First-principles data

PBE gives half-Heusler YNiBi in F-43m (-3% biaxial strain in the (001) plane) (remark: doubtful: the gap is so narrow that the bands may be crossed or inverted) a calculated minimum direct band gap of 0.737 eV.

HSE06 predicts that wurtzite ZnS has a calculated minimum direct band gap of 3.304 eV. In the lab, it shows a band gap of 3.91 eV (2H, 2 K, gap at Gamma).

LDA (VWN) predicts that WMoSeTe3 in P-3m1 has a calculated minimum direct band gap of 0.901 eV.

PW91 predicts that LaScO3 in R-3c has a calculated minimum direct band gap of 4.006 eV. Experimentally, LaScO3 (Pnma) has a band gap of 6.0 eV (onset of optical conductivity).

PBEsol predicts that anatase (TiO2) (under biaxial strain of +3% in the (100) plane, other dimensions fixed) has a calculated minimum direct band gap of 2.330 eV. Measurements on unstrained TiO2 (anatase, I41/amd) find a smallest direct gap of 3.5 eV.

PBEsol predicts that ordered GaAs0.6Sb0.4 in Cm ((001) biaxial strain, ε = -1.2%) (remark: doubtful: the gap is so narrow that the bands may be crossed or inverted) has a calculated minimum direct band gap of 0.033 eV. In experiments on GaAs0.6Sb0.4 (alloy, F-43m), the band gap is 0.95 eV (298 K, E0 transition; flash-evaporated films and bulk samples, optical measurement).

mBJ gives Sc2InAlO6 in R3 ((0001) biaxial strain, ε = +1%) a calculated minimum direct band gap of 5.721 eV.

PBE+D3(BJ) predicts that NaMgHBr2 in Pmmm (at 2 GPa) has a calculated minimum direct band gap of 4.163 eV.

PBEsol predicts that SrAl2B2Se7 in R32 has a calculated minimum direct band gap of 1.907 eV.

PBEsol predicts that CsAuO in Cmcm has a calculated minimum direct band gap of 1.591 eV.

HSE06@PBE predicts that Ba2AgInO4 in P4/mmm has a calculated minimum direct band gap of 3.018 eV.

PBE predicts that LaYSc2O6 in R3 has a calculated minimum direct band gap of 4.240 eV.